Compound & Space group & System & Theory & Calculated smallest direct gap [eV] & expt. \\
\hline
Cs3AuBr2 & I4/mmm & on the lattice of Cs3AuI2 & N12 & 2.974 & - \\
α-quartz silica & - & +1.5% axial strain in the [0001] direction & SOGGA11-X & 9.892 & unstrained SiO2 (P42/mnm): optical gap = 8.75 eV (single crystal, 290 K, optical absorption threshold) \\